Simulation summary

Compound	Space group	System	Functional	Result	lab value
PtCu2P2	Cmc21	-	r²SCAN+rVV10	formation energy per atom -0.39 eV atom⁻¹	-
Ru<sub>2</sub>Ba<sub>3</sub>P<sub>4</sub>	P2<sub>1</sub>, monoclinic	-	r2SCAN meta-GGA	formation energy per atom -1.11 eV atom⁻¹	-
Co<sub>2</sub>O<sub>3</sub>	Pbcn, orthorhombic	-	r2SCAN meta-GGA	magnetic moment per atom 0.00 μB/atom	-
TiSn2O4	C2/m	-	r2SCAN meta-GGA	computed minimum direct band gap 1.74 eV; computed SOC-corrected band gap 1.46 eV	TiSn2O4 (P42/mbc): optical gap 1.5 eV (roughly, the onset of the photovoltage, at an unstated temperature, by surface photovoltage spectroscopy, on a powder)
Os<sub>2</sub>MgO<sub>6</sub>	C2/m, monoclinic	-	r2SCAN meta-GGA	largest atom-resolved magnetic moment 0.49 Bohr magnetons; magnetization 0.00 T	-
Ga<sub>2</sub>ZnNiCo<sub>2</sub>	P-3m1, trigonal	(0001)-oriented surface	r2SCAN meta-GGA	electron work function 4.66 eV	-
Cu<sub>2</sub>PdNi	P4/mmm, tetragonal	-	r2SCAN meta-GGA	largest atom-resolved magnetic moment 0.64 Bohr magnetons; magnetization 0.00 T; Fermi-level spin polarization magnitude 0.00 %; ferromagnetic stabilization energy relative to the lowest competing magnetic order -11 meV per magnetic atom	-
Ag<sub>2</sub>W<sub>5</sub>Mg<sub>3</sub>	Pmma, orthorhombic	-	r2SCAN meta-GGA	magnetic moment per atom 0.00 μB/atom	-